First-principles data

Within PBEsol, chromium titanium arsenide (CrTiAs$_2$) [P$\bar{3}$m1, No. 164] is found to have an average volume per atom of 16.2 Å^3/atom.
Within HSE06, Li2S [Pnma] is found to have an average volume per atom of 14.2 Å^3/atom. Measurements on Li2S (Fm-3m) find a volume of 15.62 Å³/atom (diffraction).
Within r2SCAN, barium hafnium zirconium oxide (Ba$_3$Hf$_2$ZrO$_9$) [P$\bar{3}$m1, No. 164] is found to have an average volume per atom of 14.7 Å^3/atom.
hexagonal InGaO$_3$ [P6$_3$/mmc, No. 194] (at p = 3 GPa) was studied in PBEsol, where its average volume per atom equals 11.4 Å^3/atom. As measured, InGaO3 (P63/mmc) at ambient pressure has a volume of 11.42 Å³/atom (diffraction).